formula & symmetry & system & experiment & theory & remark & result \\
\hline
LuAuGe & No. 186 & ε$_{biax}$ = +4.5% in the (0001) plane, all other strains zero & - & DFT-PBEsol & - & mean nearest-neighbor separation 2.808 Å; shortest Au–X distance (X in the first shell) 2.736 Å; largest Au–ligand distance in the first coordination shell 2.953 Å \\
TaSi$_{3}$C$_{4}$ & No. 156 & - & - & DFT-PBEsol & doubtful & room-temperature resistivity 226.8 uOhm cm \\
LaCu$_{2}$ & No. 191 & +2.4% axial strain in the [0001] direction & - & DFT-PBEsol & - & basal-plane ρ$_{e}$-ph at room temperature 14.77 uOhm cm; phonon resistivity ρ$_{ph}$ parallel to c at room temperature 26.24 uOhm cm; λ$_{ep}$ 0.404; mean free path of electrons at room temperature 6.719 nm \\
ZrPtGe & No. 216 & -3% strain along [110], no Poisson relaxation & - & SevenNet-l3i5 (machine-learned potential) & without LO-TO splitting & top zone-centre optical mode 200 cm-1 \\
K$_{2}$PdF$_{4}$ & No. 123 & - & - & rev-vdW-DF2 & doubtful & hole effective mass (harmonic mean over directions) 1.519 m₀ \\
CoB & Pm-3m & - & CoB (Pnma): density = 7.25 g/cm³ (single crystal, 291 K, specific gravity) & DFT-PBEsol & - & crystallographic density D$_{x}$ 7.808 g/cm³; mean nearest-neighbor separation 2.128 Å; unit cell dimension a 2.457 Å; average of the 8 shortest interatomic distances from the B site 2.128 Å \\
Li$_{2}$MoO$_{4}$ & No. 227 & - & - & PET-OMAD-S (machine-learned potential) & - & bulk modulus K 80 GPa \\
KNa$_{2}$Sb & No. 225 & - & band gap = 1.0 eV (cubic, p-type photocathode) & PBE0@PBE & - & calculated bandgap 2.02 eV \\
alpha-Ti & - & - & - & DFT (LDA) & - & mean Fermi velocity ⟨v$_{F}$⟩ 2.685 10⁵ m/s \\
half-Heusler ScNiSb & - & - & band gap = 0.38 eV (Arrhenius fit of resistivity) & DFT-PBEsol & - & calculated bandgap 0.26 eV \\
AlBNP & No. 156 & at 2 gigapascals & - & DFT-PBEsol & without LO-TO splitting & top zone-centre optical mode 867 cm-1 \\
alpha-AlF3 & R-3c & +1.5% biaxial strain in the (0001) plane & unstrained AlF3 (R-3c): band gap = 11.0 eV (approximate value) & PBE0@PBE & - & calculated direct gap E$_{g}$,dir 10.91 eV \\
AgLa & Pm-3m & - & - & DFT-PBEsol & doubtful & arithmetic mean of the Voigt and Reuss shear moduli 11.96 GPa; modulus of elasticity (Hill average) 33.56 GPa; Poisson's ratio from the Hill-averaged bulk and shear moduli 0.403 \\
ordered Na$_{1.25}$Li$_{0.75}$Te & No. 215 & - & - & PBEsol+D3(BJ) & - & calculated bandgap 2.57 eV \\
antiperovskite Ni$_{3}$CdN & - & - & volume = 11.40 Å³/atom (diffraction) & PBE+rVV10L & - & V/N 11.4 Å³/atom \\
HfSiC$_{2}$ & No. 115 & -1% axial strain in the [100] direction & - & DFT (LDA) & - & E$_{strained}$ − E$_{unstrained}$ 1.117 meV/atom; uniaxial stress (+ tensile, − compressive) -2.858 GPa \\
Ca3MgS4 & Pm-3m & - & - & DFT-PBEsol & - & hole effective mass (harmonic mean over directions) 0.443 m₀; maximum phonon frequency at Γ (simulation cell) 284.9 cm-1; mixing energy relative to CaS and MgS in the Fm$\bar{3}$m structure 48.32 meV/atom \\
alpha-B & - & - & a = 4.91, c = 12.57 Å (α-rhombohedral); B (β-rhombohedral, R-3m): density = 2340 kg/m³ & DFT-PBEsol & - & unit cell dimension a 4.873 Å; unit-cell edge length c 12.49 Å; crystallographic density D$_{x}$ 2.516 g/cm³; mean nearest-neighbor separation 1.720 Å; shortest B–X distance (X in the first shell) 1.666 Å; largest B–ligand distance in the first coordination shell 1.987 Å \\
alpha-GeTe & No. 160 & -1% equibiaxial strain in (0001) & - & DFT-r2SCAN & - & E$_{strained}$ − E$_{unstrained}$ 1.673 meV/atom; mean biaxial stress (tension positive) -0.937 GPa \\
zinc-blende GaP & F-43m & +0.5% biaxial strain in the (001) plane & unstrained GaP (zincblende, F-43m): band gap = 2.25 eV (300 K) & GW (G0W0@PBEsol) & - & calculated bandgap 1.96 eV \\
antifluorite Li$_{2}$S & - & ε$_{biax}$ = +3% in the (110) plane, all other strains zero & unstrained Li2S (Fm-3m): highest zone-centre phonon = 373 cm⁻¹ (powder, Raman spectroscopy) & PET-MAD-S 1.6 (machine-learned potential) & without LO-TO splitting & top zone-centre optical mode 357 cm-1 \\
LaLuS$_{2}$ & No. 123 & - & - & PET-OMat-S (machine-learned potential) & - & mixing energy relative to LaS and LuS in the Fm$\bar{3}$m structure 96.62 meV/atom \\
fluorite-type CoSi$_{2}$ & - & +1.5% axial strain in the [001] direction & - & WC & - & DOS within ~0.2 eV of E$_{F}$ 0.339 states/eV per atom; mean Fermi velocity ⟨v$_{F}$⟩ 7.513 10⁵ m/s \\
Cd2SSe & P-4m2 & -1.6% biaxial strain in the (001) plane & - & Stillinger-Weber (force field) & - & V/N 25.7 Å³/atom \\
GaBP$_{2}$ & No. 156 & +2% equibiaxial strain in (0001) & - & PBEsol on HSE06 bands + SOC & - & spherically averaged electron mobility μ$_{n}$ (300 K) 210.8 cm²/(V s); electron mobility μ$_{n}$ (avg. in strained plane, T = 300 K) 230.0 cm²/(V s); out-of-plane electron mobility at room temperature under in-plane strain 172.6 cm²/(V s); p-type carrier mobility at room temperature (orientational average) 508.5 cm²/(V s); mean in-plane hole mobility at room temperature (plane of strain) 582.8 cm²/(V s); μ$_{p}$ normal to the strained plane at room temperature 360.1 cm²/(V s) \\
Sc$_{2}$CuAu & No. 123 & - & - & DFT-PBEsol & - & bulk modulus K 109 GPa \\
Li & Im-3m & - & plasma energy = 6.4 eV (by fitting optical data) & WC & - & DOS within ~0.2 eV of E$_{F}$ 0.477 states/eV per atom; mean Fermi velocity ⟨v$_{F}$⟩ 8.428 10⁵ m/s; directionally averaged bare plasma frequency 6.730 eV; ρ$_{0λ}$ averaged over transport directions 9.430 10⁻¹⁶ Ω m² \\
rock-salt SrS & No. 225 & - & volume = 27.27 Å³/atom (diffraction) & DFT-PBE & - & V/N 28.2 Å³/atom \\
TiSiC$_{2}$ & No. 156 & - & - & DFT-PBEsol & - & Debye temperature Θ$_{D}$ from the average sound velocity 685.4 K \\
LuVO$_{4}$ & No. 141 & constrained to the LuPO$_{4}$ lattice & unstrained LuVO4 (I41/amd): band gap = 3.79 eV (normal-incidence reflectance maximum) & DFT-PBEsol & - & calculated direct gap E$_{g}$,dir 3.011 eV \\
AlBP$_{2}$ & No. 156 & - & - & DFT-PBEsol & - & crystallographic density D$_{x}$ 2.623 g/cm³; mean nearest-neighbor separation 2.080 Å; unit cell dimension a 3.488 Å; unit-cell edge length c 5.993 Å; average of the 4 shortest interatomic distances from the Al site 2.290 Å \\
NiCu$_{2}$In & No. 216 & - & - & MACE-MPA-0 (machine-learned potential) & - & V/N 13.9 Å³/atom \\